First-principles data

GaScO3 (C2/m, No. 12); DD-RSH-CAM with spin-orbit coupling; offset of the lowest direct gap above the band gap calculated with DD-RSH-CAM: 0.00 eV
In2Mg5Sr (Immm, No. 71); DFT (r2SCAN); intermediate principal plasma energy normalized to the largest: 0.99; flat-surface solar absorptance: 35 %; T_vis (daylight, 10 nm thick film): 17 %; plasmonic quality factor −ε1/ε2 at 633 nm: 0.37; R(633 nm): 67 %; polarization-dependent reflectance difference (633 nm): 6 points
spinel Sc2MnSe4; DFT (r2SCAN); largest atomic magnetic moment: 4.30 μB; saturation magnetisation μ_0M_s: 0.00 T; energy of the lowest non-ferromagnetic order relative to the ferromagnetic state: -5 meV per magnetic atom [lab value: ordered moment 3.57 μB (for Mn, 1.25 K, neutron powder diffraction), saturation moment per atom 0.6786 μB (single crystal, in a saturating field, 0.5 K, pulsed-field magnetization to 23 T)]
NiMo2WB3 (Cmcm, No. 63), gap: HSE06; Meep, on r2SCAN; best focus (BF) difference between two pitches on the photomask: 6.2 nm; image contrast of the mask's dense lines: 94.8 %
ScHfSb (P4/nmm); r2SCAN, with independent particles; 248 nm k value of the film: 2.14; thin-film refractive index (n) at λ = 248 nm: 2.21
AuPtBa2 (Amm2, No. 38); DFT (r2SCAN); shear modulus: 17 GPa; E: 45 GPa
(211) In2ZnAg6 surface (P42/mnm, No. 136); DFT (r2SCAN); γ_surf: 0.84 J m-2
Ti4CoSe8 (C2/m, No. 12), wavelength: 633, thickness: 10; DFT (r2SCAN); CIE b*: 6; C* (CIE L*C*h): 6; flat-surface solar absorptance: 60 %; T_vis (daylight, 10 nm thick film): 41 %; hyperbolic bandwidth: 0.00 eV; polarization-dependent reflectance difference (633 nm): 7 points
InCd2LiTe4 (I-42m, No. 121); HSE06+D3; net magnetization: 0.00 μB per atom
Sr8AuN4 (R-3m); r2SCAN+rVV10; bulk modulus: 35 GPa
ZnGa2GeN4 (I-42m); MPB, on r2SCAN with the gap of HSE06; minimum waveguide pitch (two guides, λ = 532 nm): 709 nm
ordered AgIn0.5Ga0.5Se2 (I-4, No. 82); derived from AMSET without the carriers' screening of phonons (r2SCAN's bands fitted to HSE06's, with spin-orbit coupling), and from the phonons' Boltzmann equation (r2SCAN); figure of merit zT at 900 K and optimal hole doping, with κl scaled from its 300 K value: 1.809
Sr5In2Bi6 (Pbam); DFT (r2SCAN); formation enthalpy: -0.86 eV atom⁻¹
CuCr2O4 (I41/amd), gap: HSE06; r2SCAN+U with the gap of HSE06, with independent particles; thickness giving an optical density (OD) of 3 at a wavelength of 193 nm: 194 nm; thin-film refractive index (n) at λ = 193 nm: 2.47; 193 nm k value of the film: 0.53
D022 TaAl3 (I4/mmm); r2SCAN, with independent particles; 365 nm k value of the film: 3.90; thin-film refractive index (n) at λ = 365 nm: 3.51
AlCuFe (P4/nmm, No. 129); r2SCAN, harmonic; lowest Γ-point optical phonon frequency (r2SCAN, negative if imaginary): 134 cm-1; largest vibrational wavenumber at the Brillouin-zone centre (r2SCAN, LO shift omitted): 315 cm-1; lowest wavenumber of the cell-doubling phonons calculated with r2SCAN (negative if imaginary): 46 cm-1; frequency of the most unstable phonon mode from r2SCAN (negative, or 0 if all modes are stable): 0 cm-1; phonon cutoff frequency from r2SCAN: 349 cm-1; average phonon frequency (r2SCAN): 215 cm-1
Ti8C5 (R-3m, No. 166); DFT (r2SCAN); phonon-limited resistivity at 300 K along the most conductive direction (r2SCAN): 40.79 micro-ohm cm
orthorhombic HgO; HSE06, on the structure from r2SCANh; high-frequency dielectric constant (HSE06): 4.84
(011) CdSmCsSe3 surface (Cmcm, No. 63); r2SCAN+rVV10; γ_surf: 0.49 J m-2
VCr2Li3O6 (C2/m, No. 12); r2SCAN+U (remark: the magnetic order is undecided); largest atomic magnetic moment: 2.42 μB; saturation magnetisation μ_0M_s: 0.44 T
(111) chalcopyrite InCuS2 surface; r2SCAN+rVV10 (remark: may be polar); γ_surf: 0.77 J m-2
SrLaMgRuO6 (Pc), (11-3) surface; DFT (r2SCAN); γ_surf: 1.42 J m-2
BaMn2CmO6 (P4/mmm, No. 123); r2SCAN+U; formation enthalpy: -2.68 eV atom⁻¹
Ti3ScN4 (R-3m, No. 166); DFT (PBEsol); formation enthalpy: -1.96 eV atom⁻¹
A15 Mo3Ge (Pm-3n), (210) surface; DFT (r2SCAN); work function φ: 4.42 eV
(100) Al2FeO4 surface (Fd-3m, No. 227); DFT (r2SCAN) (remark: may be polar); γ_surf: 1.49 J m-2
VCaO2 (I41/amd, No. 141); DFT (r2SCAN); crystallographic density Dx: 4.38 g/cm^3; ΔE vs. competing phases: 83 meV/atom; E_coh: 5.78 eV atom⁻¹
Ga6Fe6Hf (Immm, No. 71); DFT (r2SCAN); calculated band gap: 0.00 eV
Ru2Sc7Te2 (Imm2, No. 44); DFT (r2SCAN); bulk modulus: 80 GPa
BaCdF4 (Cmc21); r2SCAN+rVV10; bulk modulus: 49 GPa
BaBiO4B (Pnma, No. 62); hybrid DFT (HSE06); calculated smallest direct band-gap energy Eg,dir: 5.11 eV
Ni2TiMg3 (Fd-3m, No. 227); DFT (r2SCAN); λ⟨ω²⟩ (r2SCAN, with any SOC correction): 122 meV²; Allen–Dynes logarithmic average frequency: 22.9 meV